DFT results

crystal & space group & method & volume [Å³ per atom] & expt. \\
\hline
trigonal ZrMo3Fe8 & P3m1, No. 156 & DFT (r2SCAN) & 13.5 & - \\
monoclinic RbNa2PbF8 & P2/m, No. 10 & DFT (r2SCAN) & 16.8 & - \\
Hf2ZrRu5B2 & P4/mbm & DFT (r2SCAN) & 14.0 & - \\
orthorhombic K3MgBr6 & Cmc2_1, No. 36 & r2SCAN+rVV10 & 36.1 & - \\
trigonal Cu3AmS3 & P-31m, No. 162 & DFT (r2SCAN) & 18.0 & - \\
ErNi10Si2 & P4/nmm & DFT (r2SCAN) & 11.6 & volume = 11.95 Å³/atom (diffraction) \\
Cs3AmF8 & I4/mmm & DFT (r2SCAN) & 21.9 & - \\
monoclinic CaLa2YBi4 & P2/m, No. 10 & r2SCAN+rVV10 & 34.4 & - \\
TaW3Mo8 & Cmmm & DFT (r2SCAN) & 15.9 & - \\
monoclinic ThAu4 & C2/m, No. 12 & DFT (r2SCAN) & 21.0 & - \\
monoclinic Cs3Cr2O8H & C2/m, No. 12 & DFT (r2SCAN) & 19.0 & - \\
monoclinic Ba4AgAsI2 & P2/m, No. 10 & r2SCAN+rVV10 & 41.3 & - \\
Mg2Ag9Ga & P4/mmm & DFT (r2SCAN) & 17.3 & - \\
hexagonal Mg2Cu3Al & P6_3/mmc, No. 194 & DFT (r2SCAN) & 14.6 & - \\
hexagonal La4Zn3Si5 & P-6m2, No. 187 & DFT (r2SCAN) & 22.2 & - \\
tetragonal NbV2Al & P4/mmm, No. 123 & DFT (r2SCAN) & 15.5 & - \\
trigonal CsRb3Os2O8 & P-3m1, No. 164 & DFT (r2SCAN) & 22.1 & - \\
monoclinic CsLiSiP2 & C2/m, No. 12 & r2SCAN+rVV10 & 24.2 & - \\
monoclinic KTl2CrCl6 & P2_1/c, No. 14 & r2SCAN+U+rVV10 & 27.4 & - \\
orthorhombic CsMoO3(IO3) & Pna2_1, No. 33 & DFT (r2SCAN) & 17.2 & - \\
orthorhombic Cs2HgNpCl6 & Pmmn, No. 59 & r2SCAN+rVV10 & 39.5 & - \\
hexagonal K3Rh2Cl9 & P6_3/mmc, No. 194 & r2SCAN+rVV10 & 24.6 & - \\
monoclinic SrCaMnRuO6 & P2_1, No. 4 & r2SCAN+U & 11.6 & - \\
tetragonal Y3InO & I4/mmm, No. 139 & DFT (r2SCAN) & 23.4 & - \\